First-principles data

r2SCAN gives Ba3Nb16O23 in Cmmm a cell volume per atom of 13 Å³/atom.
r2SCAN predicts that Ca4Pd7Ge6 in I4/mmm has a cell volume per atom of 19 Å³/atom.
r2SCAN predicts that BaPdB2O5 in C2 has a cell volume per atom of 14 Å³/atom.
r2SCAN+rVV10 predicts that Tl2GeI4 in Pbam has a cell volume per atom of 39 Å³/atom.
r2SCAN predicts that LiMgIrAl in F-43m has a cell volume per atom of 14 Å³/atom.
PBEsol gives cupric sulfide in F-43m a cell volume per atom of 17 Å³/atom. Experiment gives CuS (P63/mmc) a volume of 16.97 Å³/atom (diffraction).
r2SCAN+rVV10 gives PtMoS in P4/nmm a cell volume per atom of 16 Å³/atom.
r2SCAN predicts that ZnAlPS in R3m has a cell volume per atom of 20 Å³/atom.
r2SCAN+rVV10 predicts that SrGa2Si in Cmcm has a cell volume per atom of 21 Å³/atom.
r2SCAN gives RbAlTiO4 in Pnn2 (no spin) a cell volume per atom of 17 Å³/atom.
r2SCAN gives CsTiOF3 in P31m a cell volume per atom of 17 Å³/atom.
r2SCAN gives Ca2WO5 in Pna2_1 a cell volume per atom of 13 Å³/atom.
r2SCAN gives chalcopyrite silver gallium diselenide a cell volume per atom of 25 Å³/atom. Measurements on AgGaSe2 (I-42d) find a volume of 24.42 Å³/atom (diffraction).
r2SCAN predicts that YbCuSb2 in P4/nmm has a cell volume per atom of 23 Å³/atom.
HSE06 predicts that NaPbLaSe3 in Cmcm has a cell volume per atom of 29 Å³/atom.
r2SCAN gives Lu2TaAlC2 in P6_3/mmc a cell volume per atom of 16 Å³/atom.
HSE06 predicts that β-strontium carbodiimide in R-3m has a cell volume per atom of 17 Å³/atom. As measured, SrCN2 (R-3m) has a volume of 17.12 Å³/atom (293 K, diffraction).
HSE06 gives M'-yttrium orthotantalate in P2/c a cell volume per atom of 12 Å³/atom. Measurements on it find a volume of 12.21 Å³/atom (diffraction).
PBEsol predicts that hafnium indium carbide MAX phase has a cell volume per atom of 17 Å³/atom.
r2SCAN+rVV10 predicts that InThTe in P4/nmm has a cell volume per atom of 29 Å³/atom.
rev-vdW-DF2 predicts that ZrI in P-3m1 has a cell volume per atom of 29 Å³/atom.
r2SCAN gives trisodium hexafluoroaluminate in R3 a cell volume per atom of 12 Å³/atom. As measured, Na3AlF6 (P21/c) has a volume of 11.75 Å³/atom (diffraction).
r2SCAN+rVV10 gives LiAlGeSe4 in I-4 a cell volume per atom of 24 Å³/atom.
r2SCAN predicts that BaTb2MgO5 in Immm has a cell volume per atom of 14 Å³/atom.
r2SCAN+rVV10 predicts that Rb5Ag3Cr4O16 in P-3m1 has a cell volume per atom of 16 Å³/atom.
r2SCAN predicts that Ca2Mg12Sn7 in P-6 has a cell volume per atom of 25 Å³/atom.
r2SCAN+rVV10 predicts that CsSn2I4Br in I4/mcm has a cell volume per atom of 39 Å³/atom.
r2SCAN predicts that zirconium(II) hydride in R-3m has a cell volume per atom of 9 Å³/atom. In the lab, ZrH2 (I4/mmm) shows a volume of 9.25 Å³/atom (diffraction).
r2SCAN predicts that Ca3H(BH4)2As in P2_1 has a cell volume per atom of 13 Å³/atom.
r2SCAN+D4 gives SbI3Cl8 in P-1 a cell volume per atom of 32 Å³/atom. As measured, it has a volume of 31.29 Å³/atom (diffraction).
r2SCAN gives CaHgPb in P6_3mc a cell volume per atom of 28 Å³/atom. Experimentally, CaHgPb (P63/mmc) has a volume of 25.62 Å³/atom (diffraction).
r2SCAN+rVV10 gives Ba2SeCl2 in P-3m1 a cell volume per atom of 34 Å³/atom.